Calculations on ordered W0.5Mo0.5S1.5Te0.5 [P3m1] (+3% biaxial strain in the (0001) plane) with PBE+D3(BJ) yield a lowest optical phonon at the zone centre (negative if imaginary) of 32.14 cm⁻¹.
Experimentally, Al0.5Ga0.5N (alloy, P63mc) has an electronic permittivity of 4.4 (film, in the basal plane, infrared ellipsometry). Calculations on GaAlN2 [P3m1] (+2% biaxial strain in the (0001) plane) with DFT-PBEsol yield a lowest optical phonon at the zone centre (negative if imaginary) of 186.6 cm⁻¹, a mean electronic relative permittivity of 5.231, a long-wavelength refractive index (mean over directions) of 2.287 and a birefringence (extraordinary less ordinary index) of 0.017.
Calculations on RbN2 [I4/mmm] (on the lattice of CsN2) with DFT-PBEsol yield a lowest optical phonon at the zone centre (negative if imaginary) of 112.5 cm⁻¹.
With r²SCAN+rVV10, we obtain for BAs [P6_3/mmc] a lowest optical phonon at the zone centre (negative if imaginary) of 30.17 cm⁻¹.
Calculations on NiAl2 [P-3m1] with DFT-PBEsol yield a lowest optical phonon at the zone centre (negative if imaginary) of 171.1 cm⁻¹.
With PET-OMat-S (machine-learned potential), we obtain for Ti2MoGeSi5 [Cm] a lowest optical phonon at the zone centre (negative if imaginary) of 137.7 cm⁻¹.
Calculations on NaSn3 [Pm-3m] (on the lattice of NaPb3) with DFT-PBEsol yield a lowest optical phonon at the zone centre (negative if imaginary) of -32.00 cm⁻¹.
With DFT-PBEsol, we obtain for SnSi2GeO8 [C2] (+3.6% uniaxial strain along [010]) a lowest optical phonon at the zone centre (negative if imaginary) of 61.06 cm⁻¹.
With DFT-PBEsol, we obtain for Ta2O5 [Cmmm] (-0.8% biaxial strain in the (001) plane) a lowest optical phonon at the zone centre (negative if imaginary) of -40.76 cm⁻¹.
With DFT-PBE, we obtain for ordered Sn1.5Ge1.5P4 [R3] a lowest optical phonon at the zone centre (negative if imaginary) of 38.97 cm⁻¹.
With DFT-PBEsol, we obtain for PbZrO2Se [P4/mmm] (at 10 GPa) a lowest optical phonon at the zone centre (negative if imaginary) of -229.8 cm⁻¹.
With PET-OMat-S (machine-learned potential), we obtain for Ta2Nb2VC5 [Imm2] a lowest optical phonon at the zone centre (negative if imaginary) of 90.76 cm⁻¹.
With DFT (LDA), we obtain for RuNi [P4/mmm] (-1.5% uniaxial strain along [100]) a lowest optical phonon at the zone centre (negative if imaginary) of 185.6 cm⁻¹.
With SevenNet-l3i5 (machine-learned potential), we obtain for antiperovskite Sc3InN [Pm-3m] a lowest optical phonon at the zone centre (negative if imaginary) of 108.0 cm⁻¹.
Calculations on AlB3N3P [Pmm2] with PBE+D3(BJ) yield a lowest optical phonon at the zone centre (negative if imaginary) of -141.5 cm⁻¹.
With DFT-PBEsol, we obtain for CdCu3O4 [Pm-3m] a lowest optical phonon at the zone centre (negative if imaginary) of 83.39 cm⁻¹.